Sr6Co(CN2)2N3 (space group P21212), (110) surface, ending in 2 Sr over N, from the bulk band edges / HSE06 hybrid DFT (remark: The ionisation energy lies outside the usual range, so it may be wrong) / ionisation energy: 3.94 eV
(100) Mg₆TiO₈ surface (space group Fm3̄m, cubic), O termination above Mg₄O₂, from the bulk band edges / HSE06 hybrid DFT / ionisation energy: 6.52 eV
BaVO2(AsO4) (space group P21/c), (010) surface, ending in O over Ba, from the bulk band edges / HSE06 hybrid DFT / ionisation energy: 7.69 eV
(001) TlSn₂Br₅ surface (space group I4/mcm, tetragonal), half a layer of Tl termination above 2 Br, from the bulk band edges / HSE06 hybrid DFT / ionisation energy: 6.19 eV
SrFeF5 (space group P21/c), (001) surface, ending in F over F and F, from the bulk band edges / r2SCAN+U / ionisation energy: 8.68 eV
(110) chalcopyrite-type zinc tin diphosphide surface, P termination above ZnSn, from the bulk band edges / r2SCAN meta-GGA / ionisation energy: 5.35 eV; vs experiment: ZnSnP2 (I-42d): ionisation energy = 5.2 eV
(101̄1) Ba₄HfRu₃O₁₂ surface (space group R3̄m, rhombohedral), half a layer of Hf termination above Ba, from the bulk band edges / HSE06 hybrid DFT / ionisation energy: 4.48 eV
(201̄) B-ditantalum pentoxide surface, O termination above O (out of 3 O), Ta, O, 2 O (out of 3 O) and Ta, from the bulk band edges / r2SCAN meta-GGA / ionisation energy: 9.65 eV
Sr4RhO6 (space group R-3c), (02-21) surface, ending in O over Sr2O (out of Sr2O2) and O, from the bulk band edges / HSE06 hybrid DFT / ionisation energy: 3.85 eV
(101̄) cryolite-type sodium hexafluorogallate surface, F termination above F, F and Na, from the bulk band edges / HSE06 hybrid DFT / ionisation energy: 10.42 eV
Sr2SnGeTe4 (space group P2/m), (10-1) surface, ending in SrGeTe2 over Te, from the bulk band edges / r2SCAN+rVV10 / ionisation energy: 4.43 eV
(101) GaAlSb₂ surface (space group I4̄2d, tetragonal), half a layer of Sb termination above Ga, Sb and Al, from the bulk band edges / r2SCAN+rVV10 / ionisation energy: 4.72 eV
(111) Ru₂CrGe surface (space group Fm3̄m, cubic), half a layer of Ru termination above Ge, from the bulk band edges / HSE06 hybrid DFT / ionisation energy: 4.00 eV
(101) SmMg₂H₇ surface (space group P4₁2₁2, tetragonal), H (out of Mg₂H₃) termination above MgH (out of Mg₂H₃), Mg, half a layer of H and H, from the bulk band edges / HSE06 hybrid DFT (remark: 4f levels left out) / ionisation energy: 5.27 eV
(101̄0) Dy₃CuGeS₇ surface (space group P6₃, hexagonal), S termination above S and Dy, from the bulk band edges / r2SCAN meta-GGA (remark: 4f levels left out) / ionisation energy: 5.82 eV
(001) BeCdGe₂P₄ surface (space group I4̄, tetragonal), half a layer of P termination above CdGe, from the bulk band edges / r2SCAN meta-GGA / ionisation energy: 5.50 eV